ordered In0.6Al0.2Ga0.2P0.2As0.8 in C2, no. 5 (biaxial ε_∥ = -1.5%, (100) plane) was studied in HSE06, where its volume equals 25.0 Å³ per atom. orthorhombic La2CuO4 (biaxial ε_∥ = +3%, (001) plane) was studied in PBEsol, where its density of states within about 0.4 eV of the Fermi level equals 0.146 states/eV per atom, its energy relative to the unstrained cell equals 14.49 meV/atom and its mean in-plane stress, positive in tension equals 5.742 GPa. NbWS2Se2 in P-3m1, no. 164 was studied in r2SCAN+D3(BJ), where its bulk modulus equals 56 GPa. Within LDA, CaNiO2 in P4/mmm, no. 123 (under 4 GPa pressure) (remark: doubtful) is found to have a magnetic moment of 0.12 μB per atom. LaPt5 in P6/mmm was studied in PBEsol, where its density of states within about 0.2 eV of the Fermi level equals 0.717 states/eV per atom. Within PBEsol+DMFT, cubic perovskite TlNiF3 in Pm-3m is found to have a calculated band gap of 4.71 eV. Within r2SCAN, CoTaNbSb3 in I212121, no. 24 is found to have a formation energy of -0.07 eV per atom. MoCo2Al3 in P4/mmm, no. 123 was studied in SevenNet-0 (machine-learned potential) (remark: doubtful: it relaxed to a cell whose proportions differ from the given one's by over 8%), where its bulk modulus equals 194 GPa. Within rev-vdW-DF2, SnSiC2 in R3m is found to have a volume of 13.8 Å³ per atom. Within vdW-DF-cx, InPbGaF6 in P312, no. 149 is found to have a calculated band gap of 3.34 eV. PtCuNi in P3m1, no. 156 was studied in AM05 (remark: doubtful), where its magnetic moment equals 0.17 μB per atom. Ba7Al3O2 in Cmmm was studied in PBEsol, where its density of states within about 0.4 eV of the Fermi level equals 0.645 states/eV per atom, its shear modulus (Hill average) equals 14.22 GPa, its Young's modulus (Hill average) equals 37.51 GPa, its Poisson's ratio (Hill average) equals 0.319, its longitudinal speed of sound in a polycrystal equals 3.334 km/s and its transverse speed of sound in a polycrystal equals 1.720 km/s. HfSnSe4 in P-1, no. 2 was studied in r2SCAN+D3(BJ), where its density of states within about 0.4 eV of the Fermi level equals 0.247 states/eV per atom. Within RPA@r2SCAN, AuS in P63/mmc is found to have a formation energy of 0.33 eV per atom. Within MEAM (force field), Co2FeNi3 in P4/mmm is found to have a bulk modulus of 196 GPa. Within PBEsol, C12H30I4N2 in C2/m, no. 12 (under 3 GPa pressure) (remark: doubtful: the cell isn't fully relaxed) is found to have a volume of 9.2 Å³ per atom. As measured, C12H30I4N2 (C2/m) at ambient pressure has a volume of 11.72 Å³/atom (295 K, diffraction).